Computed values

Calculations on CoPtCuAl5 (P4mm) with RPA@PBEsol (remark: doubtful: it includes the strain energy of another functional's geometry) yield a formation energy of -0.40 eV/atom.
With PET-OMAD-S (machine-learned potential), we obtain for CoN3Pd (R3c, no. 161) (remark: without LO-TO splitting) a highest Γ-point phonon frequency of 711 cm⁻¹.
Calculations on ordered Be3Cd0.5Hg0.5Se4 (F-43m, no. 216) with MACE-MPA-0 (machine-learned potential) yield a G_H of 30.85 GPa, a Young's modulus E in the Hill approximation of 80.39 GPa, a C11 of 98.79 GPa, a C12 of 52.55 GPa, a C44 of 37.42 GPa and a Poisson's ratio (Voigt–Reuss–Hill average) of 0.303.
Calculations on AlMo4Ti (C2/m, no. 12) (+1.5% [001] uniaxial strain) with DFT (r2SCAN) yield a DOS within ~0.2 eV of E_F of 0.775 states/eV per atom, an E(ε) − E(0) of 2.590 meV/atom and an axial stress under uniaxial loading (tensile positive) of 3.656 GPa.
With DFT (r2SCAN), we obtain for CMgZr3 (Pm-3m, no. 221) a density of 5.300 g/cm^3, an average nearest-neighbor distance of 2.489 Å, a unit-cell parameter a of 4.597 Å and an avg. NN distance at the C site (6 neighbors) of 2.298 Å.
With RPA@r2SCAN, we obtain for F2GaMoO (P4/mmm, no. 123) a formation energy of -1.45 eV/atom.
Calculations on AgInTe2 (P3m1) (+1.6% biaxial strain in the (0001) plane) with MACE-MPA-0 (machine-learned potential) yield an average volume per atom of 35.9 Å³ per atom. When unstrained AgInTe2 (I-42d) is measured, the volume is 33.02 Å³/atom (diffraction).
With PET-OMat-S (machine-learned potential), we obtain for Co2Ge2Nb (I4/mmm, no. 139) a C44 of 51.93 GPa, a Poisson's ratio (Voigt–Reuss–Hill average) of 0.341, a longitudinal sound speed in the polycrystalline material of 5.494 km s⁻¹, a transverse acoustic velocity v_T in polycrystalline form of 2.699 km s⁻¹ and a θ_D from elastic constants of 373.6 K.
With DFT (r2SCAN), we obtain for YS2 (C2/m) (on the lattice of LuS2) a K_0 of 96 GPa.
With DFT (PBEsol), we obtain for Co4NaO8Y (F-43m, no. 216) a m_e* of 0.99 m0.
Calculations on Al3AsP2 (P3m1, no. 156) (pressurized to 1 GPa) with DFT (PBEsol) yield a softest optical mode frequency at q = 0 (negative if unstable) of 72.99 cm⁻¹, an average ε_∞ of 8.672, a directionally averaged long-wavelength refractive index of 2.945 and a Δn (n_e − n_o) of -0.001.
Calculations on B4Mg (Pnma, no. 62) ((100)-plane biaxial strain: +2.4%) with DFT (PBEsol) yield a hole eff. mass (directional harmonic avg.) of 0.366 m0, an E(ε) − E(0) of 10.56 meV/atom and an avg. in-plane stress (+ = tension) of 7.891 GPa.
With SevenNet-0 (machine-learned potential), we obtain for TaNb5Mo6 (Immm) an average volume per atom of 17.0 Å³ per atom.
Calculations on LiO6RuY2 (C2/m, no. 12) with DFT (r2SCAN) yield a maximum atom-resolved spin moment of 2.067 Bohr magnetons.
With DFT (PBEsol), we obtain for CoNi2Zn (P4/mmm, no. 123) a softest optical mode frequency at q = 0 (negative if unstable) of 146.8 cm⁻¹.
Calculations on V2CrFe (Fm-3m) (on the lattice of V2MoFe) with BLYP yield a net spin moment of 0.00 μ_B/atom.